DFT results

Task: estimate the PBE+U result for CsLiVO3 (Cmcm).
Answer: ΔEf -2.36 eV per atom

Task: estimate the GGA-PBE result for NiCoAl (F-43m) (-2.25% biaxial strain in the (001) plane).
Answer: cell volume per atom 13.6 Å³ per atom

Task: estimate the GGA-PBE result for ZrAgZnC2 (I-4m2).
Answer: lattice parameter a 4.057 Å, cell parameter along the c axis 11.63 Å, density 5.004 g/cm³, mean distance to the closest neighbouring atom 2.130 Å, shortest C–neighbor distance in the first coordination shell 2.092 Å and maximum first-shell C–neighbour separation r_max 2.187 Å

Task: estimate the GGA-PBE result for PtNi2RuAl2 (P4mm) (remark: doubtful).
Answer: cell parameter along the c axis 9.623 Å

Q: What does SevenNet-0 (machine-learned potential) give for Co2Ni3Si10 (I4/mmm) (-1.5% biaxial strain in the (001) plane)?
A: The cell volume per atom is 13.1 Å³ per atom.

Task: estimate the SevenNet-l3i5 (machine-learned potential) result for berlinite aluminium orthophosphate.
Answer: cell volume per atom 13.8 Å³ per atom
Measurements on it find a volume of 12.89 Å³/atom (diffraction).

Task: estimate the PBE+D3(BJ) result for HfSSe (P2/m).
Answer: cell volume per atom 22.9 Å³ per atom

Task: estimate the PBE+D3(BJ) result for WPI (P-6m2) (at 8 GPa).
Answer: cell volume per atom 18.1 Å³ per atom

Q: What does GGA-PBE give for MgAgAs-type TiPtGe (+0.8% uniaxial strain along [001]) (remark: without LO-TO splitting)?
A: The maximum zone-center phonon frequency (no LO-TO splitting) is 236 cm^-1.

Q: What does r²SCAN give for WTiO4 (Cmmm) (at 6 GPa)?
A: The cell volume per atom is 10.6 Å³ per atom.

Task: estimate the rVV10 result for TiPtSe4 (P2/m).
Answer: VRH shear modulus G 19.31 GPa and Hill Young's modulus EH 50.10 GPa

Q: What does DFT-LDA give for GeH2 (P212121)?
A: The calculated smallest valence-to-conduction band gap at the same k-point is 1.189 eV.

Task: estimate the PET-OMat-S (machine-learned potential) result for L12 Fe3Pt (+2% uniaxial strain along [001]).
Answer: E_strained − E_unstrained 0.999 meV atom⁻¹ and applied uniaxial stress (σ > 0 for tension) 1.326 GPa

Task: estimate the GGA-PBE result for CrWN2 (Pmm2) (-2% uniaxial strain along [010]).
Answer: calculated VBM–CBM gap 0.00 eV

Q: What does GFN1-xTB (tight binding) give for In2Ga2P3As (R3m) (+3% uniaxial strain along [0001])?
A: The cell volume per atom is 24.7 Å³ per atom.

Task: estimate the GGA-PBE result for cubic gallium monophosphide (at 4 GPa).
Answer: εs 12.3
When GaP (zincblende, F-43m) at ambient pressure is measured, the static permittivity is 11.1 (300 K).